DFT results

crystal & symmetry & measured & functional & remark & formation energy [eV per atom] \\
\hline
gamma-trisilicon tetranitride & - & formation enthalpy = -776 kJ/mol (powder, oxide melt drop solution calorimetry) & RPA@r2SCAN & - & -1.07 \\
CdAlSbS & R3m & - & N12 & doubtful: it includes the strain energy of another functional's geometry & -0.33 \\
ScIn3Si4O14 & R-3m & - & r²SCAN & - & -2.67 \\
SrAsH & P2$_1$/m & - & BEEF-vdW & doubtful: it includes the strain energy of another functional's geometry & -0.71 \\